Task: estimate the PBE+D3 result for a neutral Ga vacancy (site 2 of 2) in defect chalcopyrite CdGa2S4 (I-4) (35-atom cell, from the pure elements) (remark: doubtful: it includes the strain energy of another functional's geometry).
Answer: formation enthalpy 5.63 eV

Q: What does PBE+D3(BJ) give for Cd2TeS (P-4m2)?
A: The maximum zone-centre vibrational frequency of the computational cell is 254.4 cm-1 and the energy of mixing ΔE_mix (reference states: CdTe and CdS, both in space group F4̄3m) is 34.78 meV per atom.

Task: estimate the PBE0@PBE result for a (110)-oriented film of SnPbTe₂ (film thickness ~10 Å, {100}-oriented with respect to the parent cubic axes, Ge in place of the outermost Sn).
Answer: ionization potential 5.03 eV

Q: What does HSE06@PBE give for a (100)-oriented film of hafnium(IV) oxide (about 10 Å thick, with selenium in place of the outermost oxygen)?
A: The electron affinity (EA) is 4.33 eV.

Q: What does r²SCAN give for VNbTaN₃ (P3m1)?
A: The D(E) averaged from about 0.4 eV below to about 0.4 eV above EF is 0.119 states/eV per atom.

Q: What does r²SCAN give for the (100) surface of GaAlAs2 (Pmn21) (8.0 Å film)?
A: The electron affinity (EA) is 4.03 eV.

Task: estimate the GGA-PBE result for a (010)-oriented surface of Sn₂V (Fddd) (d_slab = 9.5 Å).
Answer: surface energy per unit area 0.98 J/m²

Q: What does GGA-PBEsol give for the (0001) surface of hcp Pb (P63/mmc) (8.7 Å film)?
A: The surface energy per unit area is 0.43 J/m².
In experiments on Pb (Fm-3m), the mean surface energy is 0.62 J/m² (high temperature, near melting point).

Q: What does PET-MAD-S 1.6 (machine-learned potential) give for β-mercury(II) sulfide?
A: The volume is 26.2 Å³ per atom.
In experiments on HgS (F-43m), the volume is 25.05 Å³/atom (diffraction).

Q: What does SevenNet-0 (machine-learned potential) give for a neutral N-site vacancy (next to 2 Al, 3 In and 1 Sc) in AlIn₃Sc₃N₇ (Cm) (28-site supercell, all Δμ = 0 relative to the elemental phases)?
A: The formation enthalpy is 2.06 eV.

Task: estimate the AM05 result for a neutral Al-site vacancy (3-fold site) in dialuminum triselenide (R3) (in the aluminum-rich limit, using a cell of 30 atoms) (remark: doubtful: it includes the strain energy of another functional's geometry).
Answer: formation enthalpy 1.84 eV

Task: estimate the r2SCAN+D3(BJ)-ATM result for InAlSc₄N₆ (Pm) (remark: doubtful).
Answer: mh* (harmonic average over directions) 0.694 mₑ

Q: What does PET-MAD-S 1.6 (machine-learned potential) give for a Te-for-As substitution (site 4 of 4) in GaIn₃As₄ (R3m) (1 of 16 replaced)?
A: The ΔE_sub is -0.05 eV.

Q: What does GGA-PBEsol give for palmierite-type Nb₂Ba₃O₈?
A: The cell parameter a is 6.023 Å, the lattice constant c is 21.35 Å, the calculated density is 5.390 g cm⁻³, the average nearest-neighbor distance ⟨dNN⟩ is 2.028 Å and the average distance from Nb to its 4 nearest neighbors is 1.847 Å.
As measured, it has a = 6.048, c = 21.289 Å (diffraction).

Task: estimate the GGA-PBE result for a (112̄0)-oriented surface of Zn₂MgO₃ (P3m1) (d_slab = 6.5 Å).
Answer: ionization potential 5.71 eV

Task: estimate the TPSS result for the (110) surface of ThPdSn (F-43m) (14.2 Å film) (remark: doubtful: it includes the strain energy of another functional's geometry).
Answer: surface energy per unit area 1.42 J/m²

Task: estimate the PBE+D3(BJ) result for Sn₂S₂SeTe (P3m1).
Answer: D(E) averaged from about 0.4 eV below to about 0.4 eV above EF 0.257 states/eV per atom

Task: estimate the PBE+D3(BJ) result for a two-dimensional crystal of dithallium oxide (R3̄m) (4 monolayers).
Answer: ionization potential 4.59 eV

Q: What does GGA-PBE give for a neutral As-site vacancy in CuPt-ordered Ga₂AsSb (28 atoms per supercell)?
A: The D(E) averaged from about 0.4 eV below to about 0.4 eV above EF is 0.231 states/eV per atom.

Task: estimate the SevenNet-0 (machine-learned potential) result for a (010)-oriented surface of hafnium zirconate (Pc) (d_slab = 15.1 Å).
Answer: surface energy per unit area 1.49 J/m²

Q: What does GGA-PBE give for an As-for-Sb substitution in antiperovskite Sr₃NSb (1 of 7 replaced)?
A: The calculated largest energy gap near the Fermi level is 0.290 eV and the calculated HOMO-LUMO energy gap ΔEHL is 0.290 eV.
Measurements on undoped Sr3NSb (Pm-3m) find a band gap of 1.15 eV (powder, diffuse reflectance).

Q: What does PBE+D3(BJ) give for a sheet of TiSnSe4 (P2/m) (2 layers)?
A: The work function φ is 5.69 eV.

Task: estimate the HSE06@PBE result for a (100)-oriented surface of zinc tin trioxide (C2/m) (d_slab = 19.0 Å).
Answer: ionization potential 7.60 eV

Task: estimate the WC result for a (101̄0)-oriented surface of titanium monoaluminide (P3̄m1) (d_slab = 10.2 Å) (remark: doubtful: it includes the strain energy of another functional's geometry).
Answer: surface energy per unit area 1.61 J/m²